DFT results

compound; symmetry; case; measured; method; remark; result
Li7BiO6; R3, no. 146; -; -; DFT (PBE); -; computed min. direct gap 2.350 eV
SiH; P-3m1, no. 164; under biaxial strain of -3% in the (0001) plane, other dimensions fixed; -; r2SCAN meta-GGA; -; CBM effective mass 0.29 m0
TiSnO4; Pnc2, no. 30; uniaxially strained by -2.4% along [010]; -; HSE03; -; computed min. direct gap 4.186 eV
TiWRh3Co3; P-4m2, no. 115; -; -; SevenNet-0 (machine-learned potential); -; "single-crystal elastic constant C44 77.46 GPa; Poisson's ratio (Voigt–Reuss–Hill average) 0.392"
NaBiF2I2; P4mm, no. 99; -; -; revTPSS; doubtful; harmonic average of the effective mass of holes over crystal directions 1.278 m0
EuPbS2; R-3m, no. 166; -; -; r2SCAN+rVV10; -; maximum local spin moment 6.515 Bohr magnetons
Ge3Hf3N8; P-6, no. 174; -3% equibiaxial strain in (0001); -; r2SCAN meta-GGA; -; out-of-plane strain normal to (0001) 1.867 %
TlInSeTe; Ima2; -2% biaxial strain in the (010) plane; -; HSE06@PBE; -; computed Eg 0.64 eV
MnAs; Fm-3m; -; MnAs (NiAs type, P63/mmc): saturation moment per atom = 1.7 μB (0 K); DFT (PBE); -; net spin moment 1.76 Bohr magnetons per atom
hexagonal K3Sb; -; -; a = 6.037, c = 10.716 Å (hexagonal), density = 2.35 g/cm³ (Na3As type); DFT (PBE); -; "cell length a 6.108 Å; lattice parameter c 10.84 Å; crystallographic density Dx 2.266 g/cm^3; average nearest-neighbor distance 3.558 Å"
Ba2CaAs2; Cmc21, no. 36; +1.2% equibiaxial strain in (001); -; DFT (PBEsol); -; "harmonic average of the effective mass of holes over crystal directions 0.482 m0; E(ε) − E(0) 1.638 meV/atom; average in-plane normal stress (+ tensile, − compressive) 0.626 GPa"
Sr2RuTiO6; I4/m, no. 87; -; -; MACE-MPA-0 (machine-learned potential); -; "single-crystal elastic constant C11 236.1 GPa; single-crystal elastic constant C12 107.2 GPa; single-crystal elastic constant C13 117.5 GPa; single-crystal elastic constant C33 257.5 GPa; single-crystal elastic constant C44 -40.86 GPa"
MoB4; Immm, no. 71; -; -; r2SCAN+rVV10; -; average DOS within approximately ±0.4 eV of the Fermi level 0.087 states/eV per atom
Pd2Cu; Cmcm, no. 63; at 8 gigapascals; -; DFT (PBEsol); -; "cell length a 3.674 Å; unit cell dimension b 11.32 Å; lattice parameter c 3.770 Å; crystallographic density Dx 11.71 g/cm^3; average nearest-neighbor distance 2.604 Å; mean distance d_avg of the 12 nearest atoms from the Cu site 2.637 Å"
zinc-blende SiGe; -; -; -; WC; doubtful: it includes the strain energy of another functional's geometry; formation energy per atom 0.02 eV/atom
Ti2CS2; I4/mmm, no. 139; +1% equibiaxial strain in (001); -; r2SCAN+rVV10; doubtful; average DOS within approximately ±0.2 eV of the Fermi level 0.218 states/eV per atom
Li5ZrP3; C2/c; -; -; DFT-LDA; -; computed min. direct gap 0.845 eV
In4GaN2As3; R3m, no. 160; -; -; DFT (PBE); -; formation energy per atom 0.07 eV/atom
BiSbSe2Te; R3m, no. 160; -1.2% equibiaxial strain in (0001); -; PBE+D3(BJ); -; lowest optical-branch frequency at the BZ center (negative for an imaginary mode) 51.00 cm⁻¹
VReS4; -; 2D sheet; -; r2SCAN meta-GGA; -; conduction band minimum below the vacuum level 4.61 eV
BaSrTi2O6; P4/mmm, no. 123; -; -; DFT (PBE); -; mean atomic volume 12.7 Å³ per atom
AlYO3; P3m1, no. 156; -; "AlYO3 (Pnma): longitudinal speed of sound = 8.127 km/s (isotropic value from measured K); AlYO3 (perovskite structure, Pnma): transverse speed of sound = 4.57 km/s (polycrystal)"; MACE-MPA-0 (machine-learned potential); doubtful: it relaxed to a cell whose proportions differ from the given one's by over 8%; "single-crystal elastic constant C44 25.98 GPa; Poisson's ratio (Voigt–Reuss–Hill average) 0.277; isotropic aggregate VP 5.820 km/s; transverse elastic wave velocity in the polycrystal 3.232 km/s; θD^el 454.8 K"
ZnSiAs2; I-42d, no. 122; lattice fixed to that of CdSiAs2; -; PET-OMat-S (machine-learned potential); without LO-TO splitting; highest Γ-point phonon frequency 338 cm⁻¹
CdZnS2; Pm, no. 6; +0.75% equibiaxial strain in (001); -; DFT (PBEsol); -; CBM effective mass 0.14 m0
Mg2HgSTe2; P3m1, no. 156; -; -; DFT (PBEsol); -; formation energy per atom -0.70 eV/atom
Sr2PbO4; Pbam; -; band gap = 1.75 eV (orthorhombic Pbam, powder, 300 K, UV-Vis diffuse reflectance); PBE0@PBE; -; computed min. direct gap 3.555 eV
HfTaNbN3; I4mm, no. 107; -; -; DFT (PBE); -; mean atomic volume 11.1 Å³ per atom
HfIn3N4; Pm-3m; -; -; DFT (PBEsol); -; "crystallographic density Dx 9.541 g/cm^3; average nearest-neighbor distance 2.327 Å; cell length a 4.653 Å; mean distance d_avg of the 6 nearest atoms from the In site 2.327 Å"
CdFeF5; P21/c, no. 14; -; -; PBE+U; -; "cell length a 5.558 Å; unit cell dimension b 10.21 Å; lattice parameter c 7.682 Å; angle between the a and c axes of the conventional cell 109.8 degrees"
Cu; -; at 9 gigapascals; Cu (Fm-3m) at ambient pressure: volume = 11.81 Å³/atom (diffraction); EAM (force field); -; mean atomic volume 11.2 Å³ per atom
Hf4Zr2C3N3; Cm; +2.4% biaxial strain in the (010) plane; -; r2SCAN meta-GGA; -; mean atomic volume 12.7 Å³ per atom
ZrCrN2; P4/mmm, no. 123; -; -; DFT (PBE); -; "isotropic aggregate VP 8.045 km/s; transverse elastic wave velocity in the polycrystal 4.747 km/s; θD^el 706.3 K"